Computed values

Cu3AsSe4 (I-42m), at 6 GPa by WC => density of states within about 0.2 eV of the Fermi level 0.232 states/eV per atom
rhombohedral Al₃O₆Sc (R3) by GW (G0W0@PBE) => computed band gap 7.99 eV
tetragonal CGeSn₂ (P4̄m2), under 6 GPa pressure by r2SCAN meta-GGA => density of states at the Fermi level 0.083 states/eV per atom
GeS, sheet by DFT (PBEsol) => electron affinity 3.31 eV
monoclinic CGePb₆ (Cm) by r2SCAN meta-GGA => volume 29.2 Å³/atom
orthorhombic AlCsSeTe (Fmmm), under uniaxial strain of +3% in the [010] direction by PBE0@PBE => computed band gap 3.72 eV
cubic Pd (palladium) (Im3̄m) by revPBE => volume 15.7 Å³/atom; vs lab value: Pd (Fm-3m): volume 14.71 Å³/atom (diffraction)
rhombohedral ordered PbZr₀.₅Ti₀.₅O₃ (R3m), +1% biaxial strain in (0001), no Poisson relaxation by DFT (PBEsol) => computed smallest direct gap 2.707 eV
ZrMoN2 (P-6m2), -2% biaxial strain in the (10-10) plane by DFT (PBE) => density of states within about 0.2 eV of the Fermi level 0.506 states/eV per atom
orthorhombic NiO₉Sn₃Sr₂ (Fmm2) by PBE+U => largest spin moment on one atom 1.790 μB
tetragonal PbSi₇ (I4̄2m) by GFN1-xTB (tight binding) => shear modulus (Hill average) 36.60 GPa, Young's modulus (Hill average) 94.30 GPa, elastic constant C11 108.8 GPa, elastic constant C12 56.34 GPa, elastic constant C13 57.02 GPa, elastic constant C33 110.3 GPa
orthorhombic BPt₃ (Pnma) by DFT (PBEsol) => density of states within about 0.4 eV of the Fermi level 0.511 states/eV per atom
tetragonal ordered Hf₀.₅Zr₀.₅O₂ (P4̄m2), under uniaxial strain of -1.5% in the [001] direction by B3LYP => computed band gap 6.09 eV
tetragonal perovskite barium titanium oxide, biaxially strained by +2% in the (001) plane by DFT (PBEsol) => lowest optical phonon at the zone centre (negative if imaginary) -239.0 cm⁻¹, mean electronic relative permittivity 6.540, long-wavelength refractive index (mean over directions) 2.557; vs lab value: unstrained BaTiO3 (P4mm): electronic permittivity 5.76 (approximate, square of visible refractive index 2.4), refractive index 2.365 (at 546 nm)
rhombohedral Ga₂Se₂Te (R3m) by rev-vdW-DF2 => density of states within about 0.2 eV of the Fermi level 0.305 states/eV per atom
Ge8SSe7 (Pm), -3% biaxial strain in the (001) plane by rev-vdW-DF2 (remark: doubtful: the gap is so narrow that the bands may be crossed or inverted) => computed band gap 0.10 eV